Simulation summary

crystal  symmetry  system  theory  remark  result  expt.
HfTiN2  P-3m1  -  MACE-MPA-0 (machine-learned potential)  -  mean atomic volume 11.0 Å³/atom  -
Ag2InGaSe4  I-4  -  PBE  -  ΔEf -0.44 eV atom⁻¹  -
kochkarite (PbBi4Te7)  P-3m1  neutral Pb-on-Bi antisite (site 1 of 2), 36-atom cell, from the pure elements  LDA  doubtful: it includes the strain energy of another functional's geometry  defect formation energy 0.27 eV  -
GaAl5As4Sb2  P1  neutral V_{Sb} defect (next to 3 Al and 1 Ga), 24-atom cell, chemical potentials of the pure elements  PBE  doubtful: it includes the strain energy of another functional's geometry  defect formation energy 2.65 eV  -
AlInSe2  P1  -  r2SCAN+D4  -  calculated E_gap 1.83 eV  -
In2PSb  R3m  (11-20)-oriented surface, 8.9 Å slab  PBE  -  valence band maximum below the vacuum level 4.84 eV  -
Cd2V2O7  C2/m  -  PBE0  -  calculated E_gap 4.67 eV  -
hcp Os  -  -  SCAN  -  calculated E_gap 0.00 eV  band gap 0 eV (a metal, no gap)
AuAg2  P-3m1  (0001)-oriented surface, 7.2 Å slab  r2SCAN  -  workfunction 4.60 eV  -
MgZnSe2  P63mc  (10-10)-oriented surface, 7.2 Å slab  HSE06@PBE  -  calculated E_gap 2.75 eV  -
BCT-ZnO  -  neutral H_{i} defect, 32 atoms/cell  PBEsol  -  largest displacement magnitude among host-lattice atoms 1.001 Å  -
Ca2Si2AsP2Br3  Cm  -  PET-OMat-S (machine-learned potential)  -  mean atomic volume 27.3 Å³/atom  -
δ-GaSe  P63mc  freestanding sheet, N = 3 layers  GLLB-SC  -  harmonic mean of the directional hole effective masses 3.693 m_e  -
In2Ge2O7  Fd-3m  -  SevenNet-0+D3(BJ) (machine-learned potential)  -  ΔEf -1.74 eV atom⁻¹  -
L12 Fe3Pt  Pm-3m  (111) surface, 4.3 Å film  PBE  -  N(E) within ~0.2 eV of EF 1.237 states/eV per atom; spin polarisation of the electronic states near the Fermi level -71.60 %; largest on-site spin moment 2.850 μB  -
In5NP3As  Imm2  (010)-oriented surface, 6.1 Å slab  r2SCAN+D3(BJ)  -  calculated minimum direct energy gap 0.273 eV  -
PtCu5  C2/m  (100) surface, 20.9 Å film  r2SCAN  -  workfunction 4.51 eV  -
Ni2Cu5  C2/m  (100)-oriented surface, 8.2 Å slab  PBE  doubtful: it includes the strain energy of another functional's geometry  surface formation energy 2.13 J/m^2  -
PtS2  -  freestanding sheet  LAK  -  valence band maximum below the vacuum level 6.75 eV  -
TaSTe  I-4m2  (001)-oriented surface, 15.7 Å slab  r2SCAN  -  N(E) within ~0.2 eV of EF 0.517 states/eV per atom  -
rock-salt HfC  Fm-3m  (110)-oriented surface, 9.7 Å slab  PBEsol  -  workfunction 3.56 eV  HfC (Fm-3m): work function 3.47 eV (298 K)
PdNi5  C2/m  (100)-oriented surface, 12.4 Å slab  PBE  -  surface formation energy 2.01 J/m^2  -
SnSiGe2O8  P2/m  -  rigid-ion Morse (force field)  -  K0 271 GPa  -
Ag2Cd  Immm  (100)-oriented surface, 9.1 Å slab  vdW-DF-cx  -  workfunction 4.22 eV  -